Simulation summary

| compound | space group | case | theory | remark | result | expt. |
|---|---|---|---|---|---|---|
| CsCl-type CoSi | - | - | DFT (r2SCAN) | - | ρ 6.85 g/cm³; energy above the convex hull of competing phases 154 meV/atom; cohesive energy 5.02 eV/atom; electronic DOS g(EF) 0.29 per eV per atom | CoSi (FeSi type, P213): density = 6.571 g/cm³ (X-ray) |
| orthorhombic BaZn2O3 | Cmc2_1 | - | DFT (r2SCAN) | - | self-trapped hole (STH) binding energy 0.093 eV; self-trapped hole level depth 0.73 eV | - |
| rhombohedral Ti3N | R-3c | - | DFT (r2SCAN) | - | ρ 4.75 g/cm³; energy above the convex hull of competing phases 27 meV/atom; cohesive energy 5.78 eV/atom; electronic DOS g(EF) 0.75 per eV per atom | - |
| monoclinic ZnAl2Se2S2 | C2 | - | DFT (r2SCAN) | - | ρ 3.59 g/cm³; energy above the convex hull of competing phases 9 meV/atom; cohesive energy 3.89 eV/atom | - |
| hexagonal Ti2CSb(10-12) surface | P6_3/mmc | - | DFT (r2SCAN) | - | E_vac − EF 3.55 eV | - |
| β-YAl3(02-21) surface | - | - | DFT (r2SCAN) | - | surface energy 1.27 J m⁻² | - |
| τ1-Fe3Al3Si2(100) surface | - | - | DFT (r2SCAN) | - | surface energy 1.78 J m⁻² | - |
| rhombohedral CuNbO3 | R-3 | - | DFT (r2SCAN) | - | magnetization M 0.00 μ_B/atom | - |
| tetragonal ZrNbPd6(113) surface | P4/mmm | - | DFT (r2SCAN) | - | E_vac − EF 4.53 eV | - |
| SrAuGa | Imm2 | (010) surface | r²SCAN+rVV10 | - | E_vac − EF 2.39 eV | - |
| hexagonal AlHf3N2 | P6_3/mmc | - | DFT (r2SCAN) | - | ρ 11.47 g/cm³; energy above the convex hull of competing phases 31 meV/atom; cohesive energy 6.79 eV/atom; electronic DOS g(EF) 0.28 per eV per atom | - |
| Co4Ga3Ge | R3 | (2-1-13) surface | DFT (r2SCAN) | - | surface energy 1.63 J m⁻² | - |
| alpha-NiMoO4 | C2/m | - | r²SCAN+U | the magnetic order is undecided | largest atom-resolved magnetic moment 1.69 μ_B; μ_0M_s 0.32 T; E(lowest non-FM order) − E(FM) 0.0 meV per magnetic atom | ordered moment = 1.45 μB (for Ni, 1.5 K, neutron powder diffraction) |
| monoclinic Gd7TmGa8O24 | Cm | - | hybrid DFT (HSE06) | 4f levels left out | calculated band gap 5.72 eV | - |
| Ti2SiC | P63/mmc | (10-10) surface | RPBE | - | H adsorption energy (RPBE) 0.029 eV | - |
| orthorhombic PtGeS | Pca2_1 | - | hybrid DFT (HSE06) | - | calculated direct gap Eg^dir 2.01 eV; calculated Eg (with SOC) 1.45 eV | - |
| monoclinic Mg7ZnGa16Te16Se16 | C2 | - | HSEsol | - | calculated band gap 2.26 eV | - |
| cubic Nd2Si2O7 | Fd-3m | - | hybrid DFT (HSE06) | 4f levels left out | calculated direct gap Eg^dir 6.44 eV | - |
| GdSbO4 | C2/c | - | DFT (r2SCAN) | - | ρ 7.43 g/cm³; energy above the convex hull of competing phases 39 meV/atom; cohesive energy 5.52 eV/atom | - |
| trigonal InSiS3 | P-31m | - | hybrid DFT (HSE06) | - | calculated band gap 2.10 eV | - |
| monoclinic HfNb6Mo2(11-3) surface | C2/m | - | DFT (r2SCAN) | - | surface energy 2.32 J m⁻² | - |
| WC-type MoN(0001) surface | - | - | DFT (r2SCAN) | - | surface energy 1.59 J m⁻² | - |
| tetragonal Pd4Au4In | I4/mmm | - | DFT (r2SCAN) | - | elongation of the Wulff shape 1.08; flatness of the Wulff polyhedron 1; proportion of the equilibrium particle surface occupied by the dominant facet type 59 %; ⟨γ⟩_Wulff 1.191 J m⁻²; 5 nm particle formation energy -0.105 eV/atom; Wulff shape sphericity Ψ 0.93 | - |
| tetragonal Zr2SiAs3 | P-4m2 | - | DFT (r2SCAN) | - | formation energy from the elements -0.90 eV/atom | - |
| hexagonal Ti35Sn | P-6m2 | - | DFT (r2SCAN) | - | ρ 4.76 g/cm³; energy above the convex hull of competing phases 33 meV/atom; cohesive energy 4.66 eV/atom; electronic DOS g(EF) 0.92 per eV per atom | - |
| triclinic BiSc16In15S48 | P1 | - | HSE06+D3 | - | magnetization M 0.00 μ_B/atom | - |
| BaAl2Te4 | P4/nbm | (310) surface | r²SCAN+rVV10 | - | surface energy 0.41 J m⁻² | - |
| monoclinic Rb3SrNb4(PO4)8 | Cm | - | hybrid DFT (HSE06) | - | mean atomic volume 15.9 Å^3/atom | - |
| orthorhombic TiSnSb | Fddd | - | DFT (PBEsol) | - | calculated band gap 0.00 eV | - |
| orthorhombic LuNi | Pnma | - | DFT (r2SCAN) | - | mean atomic volume 18.4 Å^3/atom | - |
| orthorhombic CsCuZrSe3 | Cmcm | - | hybrid DFT (HSE06) | - | calculated band gap 1.02 eV | - |
| hexagonal Cd7Ga | P-6m2 | - | DFT (r2SCAN) | - | formation energy from the elements 0.05 eV/atom | - |